Calculated properties

Y$_2$C (yttrium carbide) (space group Fd-3m), (001)-oriented surface, 5.1 Å slab / LDA / work function Φ: 2.21 eV [observed: Y2C (R-3m): work function = 2.9 eV (polycrystal, photoelectron spectroscopy)]
Mg$_4$VO$_5$ (magnesium vanadium oxide) (space group I4/m) / r²SCAN (remark: not the ground state) / maximum site-projected spin moment: 2.360 μB
Ni12P5 (space group P-1), neutral P interstitial, 34-atom cell, P-rich / r2SCAN+rVV10 / E$_{form}$: 2.51 eV
HMgN(110) slab (space group Ama2), 5.3 Å slab / mBEEF / electron affinity: 2.56 eV
BaCu2In (space group R-3m) / PBEsol / lowest ω$_{opt}$(Γ) (< 0 if imaginary): 56.04 1/cm
GeS$_2$SiY$_4$(100) slab (space group I-4m2), 14.1 Å slab / HSE03 (remark: doubtful: it includes the strain energy of another functional's geometry) / surface energy: 0.75 J/m^2
O$_4$SiZn$_2$ (space group R-3) / PBEsol / calculated largest eigenvalue gap in the neighborhood of the Fermi level: 2.850 eV / calculated electronic gap between occupied and empty levels: 2.850 eV [observed: band gap = 5.4 eV (willemite)]
chalcopyrite AgInS2 (space group I-42d) / SCAN / calculated largest eigenvalue gap in the neighborhood of the Fermi level: 0.734 eV / calculated electronic gap between occupied and empty levels: 0.734 eV [observed: band gap = 1.87 eV (chalcopyrite, direct)]